r2SCAN+rVV10 predicts that cubic NH$_4$MnF$_3$ (P$\bar{4}$3m) has a mass per unit volume of 2.91 g/cm^3 and an E$_{coh}$ per atom of 3.86 eV/atom. In the lab, NH4MnF3 (cubic perovskite, Pm-3m) shows a density of 2.76 g/cm³ (pycnometry). r2SCAN+U predicts that CoP4O11 (P21/c) has an average volume per atom of 13 Å³/atom. When it is measured, the volume is 12.88 Å³/atom (diffraction). optB86b-vdW predicts that calcite CaCO3 (R-3c) has a ΔH$_f$ of -2.4 eV/atom. Experiment gives it a formation enthalpy of -1208 kJ/mol (298 K). r2SCAN+U gives Cs$_2$CoO$_3$ (Cc) a mass per unit volume of 4.22 g/cm^3 and an energy above the convex hull of competing phases of 91 meV per atom. DFT (r2SCAN) predicts that RbLi2F3 (Cmc21, No. 36) has a ΔH$_f$ of -3.1 eV/atom. r2SCAN+D4 gives Sb$_2$OCl$_8$ (P$\bar{1}$) a total magnetic moment per atom of 0.0 μB per atom. hybrid DFT (HSE06) gives NaLuHf2O4F4 (I-42m) a theoretical smallest direct band-gap energy E$_g$,dir of 6.97 eV. hybrid DFT (HSE06) gives RaCd$_2$As$_2$ (I4/mmm) a theoretical band gap of 0.5 eV. r2SCAN+rVV10 predicts that W$_3$TeSe$_2$S$_3$ (P2$_1$) has a ΔH$_f$ of -0.7 eV/atom. hybrid DFT (HSE06) gives Cs$_2$RbP$_7$ (Cm) a theoretical smallest direct band-gap energy E$_g$,dir of 2.96 eV. DFT (r2SCAN) predicts that BaRh$_5$SnGe$_2$ (Cmcm) has a theoretical band gap of 0.0 eV. hybrid DFT (HSE06) gives TlInF6 (R-3) a theoretical smallest direct band-gap energy E$_g$,dir of 4.76 eV.